Computed values

Task: estimate the DFT (r2SCAN) result for WHfMoO6 in P312.
Answer: net magnetic moment 0.2 μB/atom

Q: What does MACE-MPA-0 (machine-learned potential) give for NiTeSe in Pmn2_1?
A: The bulk modulus is 74 GPa.

Task: estimate the PET-OMAD-S (machine-learned potential) result for Mg4TaNbN6 in C2.
Answer: bulk modulus 149 GPa

Q: What does DFT (PBEsol) give for BeZnS2 in I-42d?
A: The lowest optical phonon at the zone centre (negative if imaginary) is 111.8 cm⁻¹, the mean electronic relative permittivity is 5.766, the long-wavelength refractive index (mean over directions) is 2.401 and the birefringence (extraordinary less ordinary index) is -0.033.

Q: What does DFT (r2SCAN) give for Mn3AgN in P-4m2?
A: The net magnetic moment is 0.0 μB/atom.

Q: What does MACE-MPA-0 (machine-learned potential) give for Ga5P3As2 in Cm?
A: The formation energy is -0.4 eV/atom.

Q: What does vdW-DF-cx give for TiTaCu in P4/nmm (at 3 GPa)?
A: The density of states within about 0.2 eV of the Fermi level is 0.894 states/eV per atom.

Q: What does DFT (r2SCAN) give for Hf2InC in R-3m?
A: The volume is 18 Å³/atom.

Q: What does hybrid DFT (HSE06) give for Mn5SSe3Te in R3m (keeping the Zn5SSe3Te lattice)?
A: The net magnetic moment is 2.5 μB/atom.

Q: What does MS-B86bl give for CrB-type YGe in Cmcm (-3.6% uniaxial strain along [100])?
A: The volume is 23 Å³/atom.

Task: estimate the DFT (r2SCAN) result for HfZr3Sn2N2 in P3m1.
Answer: phonon-limited resistivity at 300 K 20 μΩ cm

Q: What does r2SCAN+D3(BJ)-ATM give for Rb2PdH6 in Fm-3m?
A: The lowest optical phonon at the zone centre (negative if imaginary) is 79.47 cm⁻¹, the mean electronic relative permittivity is 2.695, the long-wavelength refractive index (mean over directions) is 1.642 and the birefringence (extraordinary less ordinary index) is 0.000.

Task: estimate the DFT (PBEsol) result for CaInGeH in P3m1.
Answer: elastic constant C33 56.69 GPa, elastic constant C44 30.26 GPa, Poisson's ratio (Hill average) 0.226, longitudinal speed of sound in a polycrystal 4.308 km/s, transverse speed of sound in a polycrystal 2.562 km/s and elastic Debye temperature 313.6 K

Task: estimate the PET-OMat-S (machine-learned potential) result for PdO2F in C222_1.
Answer: volume 12 Å³/atom

Q: What does LDA (VWN) give for PdAu2In in P4/mmm?
A: The density of states within about 0.2 eV of the Fermi level is 0.436 states/eV per atom and the mean Fermi velocity is 6.841 10⁵ m/s.

Q: What does DFT (r2SCAN) give for WTiC2 in P31m?
A: The volume is 11 Å³/atom.

Task: estimate the SOGGA result for BaZrN2 in I-42d.
Answer: hole mass (harmonic mean over directions) 0.901 m_e

Q: What does mBEEF give for MgIr3 in Imm2?
A: The density of states within about 0.4 eV of the Fermi level is 0.504 states/eV per atom.

Q: What does DFT (PBEsol) give for BaFe2SbAs in I4mm?
A: The formation energy is -0.4 eV/atom.

Q: What does DFT (r2SCAN) give for HfTiSn2C4 in P3m1 (biaxially strained by -1% in the (11-20) plane)?
A: The lowest optical phonon at the zone centre (negative if imaginary) is 63.27 cm⁻¹, the mean electronic relative permittivity is 10.77 and the long-wavelength refractive index (mean over directions) is 3.282.

Q: What does optB86b-vdW give for Mg3Cu4Al in P4/mmm?
A: The calculated band gap is 0.0 eV.

Q: What does MACE-MPA-0 (machine-learned potential) give for Al5P2As3 in I-4m2?
A: The formation energy is -0.5 eV/atom.

Task: estimate the DFT (r2SCAN) result for Sc3CoIn2 in P4/mmm (biaxially strained by +1.2% in the (110) plane) (remark: doubtful).
Answer: spin polarisation near the Fermi level 8.15 %

Task: estimate the r2SCAN+rVV10 result for L12 Ag3In (+5.4% shear deformation between [110] and [001]) (remark: doubtful).
Answer: energy relative to the unstrained cell 4.681 meV/atom

Q: What does DFT (PBEsol) give for Sn2GeSTe2 in P3m1 (remark: without LO-TO splitting)?
A: The highest zone-center phonon frequency is 194 cm-1.

Q: What does optB88-vdW give for In3GaAl2P2As4 in P1 (remark: doubtful: it includes the strain energy of another functional's geometry)?
A: The formation energy is -0.4 eV/atom.

Task: estimate the DFT (r2SCAN) result for Ca4MgTe3S2 in Imm2.
Answer: hole mass (harmonic mean over directions) 0.572 m_e and highest zone-centre vibration of the computed cell 290.9 cm⁻¹

Q: What does hybrid DFT (HSE06) give for Ta7Pt in I4/mmm (under uniaxial strain of -1% in the [100] direction)?
A: The lowest optical phonon at the zone centre (negative if imaginary) is 97.73 cm⁻¹.

Task: estimate the DFT (PBEsol) result for Ba2IrZnO6 in Fm-3m (remark: not the ground state).
Answer: elastic constant C44 77.62 GPa, largest spin moment on one atom 1.095 μB, Poisson's ratio (Hill average) 0.312, longitudinal speed of sound in a polycrystal 5.260 km/s, transverse speed of sound in a polycrystal 2.752 km/s and elastic Debye temperature 389.7 K

Q: What does vdW-DF3-opt1 give for WV2C2 in R-3m?
A: The density of states within about 0.2 eV of the Fermi level is 0.729 states/eV per atom.

Q: What does DFT (PBEsol) give for reidite (ZrSiO4) in I4_1/a (biaxially strained by +0.8% in the (001) plane)?
A: The volume is 10 Å³/atom.
In the lab, unstrained ZrSiO4 (I41/a) shows a volume of 10.09 Å³/atom (diffraction).

Task: estimate the DFT (PBEsol) result for CsNdS2 in P6_3/mmc (at a pressure of 2 GPa).
Answer: change in volume -4.328 %